First-principles data

GGA-PBE run on SnSi2C3 (P3m1), ε_biax = -3% in the (0001) plane finished: unit cell dimension a = 3.159 angstrom, unit-cell edge length c = 8.385 angstrom, theoretical density = 4.834 g/cc, average nearest-neighbor distance ⟨dNN⟩ = 1.818 angstrom, shortest center-to-vertex distance in the Si coordination polyhedron = 1.829 angstrom, longest Si–neighbour distance in the first coordination sphere = 1.942 angstrom
HSE run on stishovite (SiO2) (P4_2/mnm), at 3 gigapascals finished: computed band gap = 7.4 eV [measured: SiO2 (P42/mnm) at ambient pressure: optical gap = 8.75 eV (single crystal, 290 K, optical absorption threshold)]
rev-vdW-DF2 run on NiPt2CoSi4 (Pm), (010) in-plane biaxial strain of -3%, no out-of-plane cell relaxation (remark: doubtful: the average over energy may be far from the value at the Fermi level itself, and can even change the other way) finished: electronic density of states near the Fermi level (within about 0.2 eV) = 0.275 states/eV per atom
GGA-PBE run on Al2ScLaO6 (P4/mmm), at 5 gigapascals finished: directional harmonic mean hole mass ⟨1/mh*⟩⁻¹ = 0.844 mₑ
GGA-PBEsol run on Ti2Sc2O7 (Fd-3m), lattice fixed to that of Yb2Ti2O7 finished: average nearest-neighbor distance ⟨dNN⟩ = 2.009 angstrom, mean distance between the scandium site and the 8 closest atoms = 2.337 angstrom
PET-OMat-S (machine-learned potential) run on Cs2LiBiI6 (P4/mmm) finished: Voigt–Reuss–Hill shear modulus = 4.54 GPa, isotropic Young's modulus in the Voigt–Reuss–Hill (VRH) scheme = 11.94 GPa, C11 = 34.16 GPa, C12 = 5.93 GPa, C13 = 5.30 GPa, C33 = 10.41 GPa
r2SCAN+rVV10 run on trigonal Te (P3221), +1.2% uniaxial strain along [0001] finished: E_strained − E_unstrained = 0.715 meV/atom, σ (uniaxial, tension positive) = 0.570 GPa
GGA-PBE run on B2NAs (P-4m2), uniaxially strained by -1.5% along [001], zero transverse strain finished: average nearest-neighbor distance ⟨dNN⟩ = 1.779 angstrom, shortest center-to-vertex distance in the N coordination polyhedron = 1.713 angstrom, longest N–neighbour distance in the first coordination sphere = 1.713 angstrom
PET-OMAD-S+D3(BJ) (machine-learned potential) run on Ti2Hg3MgSe8 (C2) finished: bulk modulus K = 35 GPa
GGA-PBE run on ZnMnPI (P3m1) (remark: not the ground state) finished: unit cell dimension a = 3.876 angstrom, unit-cell edge length c = 7.232 angstrom, theoretical density = 4.909 g/cc, average nearest-neighbor distance ⟨dNN⟩ = 2.559 angstrom
HSE06@PBE run on NbKO3 (P4mm) finished: computed smallest direct gap = 4.332 eV
GGA-PBEsol run on Zr2W3Hf3C4 (P3m1), ε_biax = +1.2% in the (0001) plane finished: electronic density of states near the Fermi level (within about 0.4 eV) = 0.669 states/eV per atom, E_strained − E_unstrained = 4.323 meV/atom, mean biaxial stress (tension positive) = 4.089 GPa
r²SCAN run on TiMgO3 (P4mm) finished: unit cell dimension a = 3.694 angstrom, unit-cell edge length c = 4.540 angstrom, theoretical density = 3.221 g/cc, average nearest-neighbor distance ⟨dNN⟩ = 1.878 angstrom, shortest center-to-vertex distance in the Mg coordination polyhedron = 2.044 angstrom, longest Mg–neighbour distance in the first coordination sphere = 2.044 angstrom [measured: TiMgO3 (R-3): density = 3.85 g/cm³]
GGA-PBE run on VO2 (I41/a), on the lattice of NbO2 finished: electronic density of states near the Fermi level (within about 0.4 eV) = 0.552 states/eV per atom, spin polarisation near the Fermi level = 97.72 %, largest single-site spin moment (m_max) = 1.085 μB
rVV10 run on H2NiO2 (P-3m1) finished: average volume per atom = 8 Å³/atom [measured: volume = 7.80 Å³/atom (293 K, diffraction)]
GGA-PBE run on CdZnSe2 (P3m1) finished: average volume per atom = 27 Å³/atom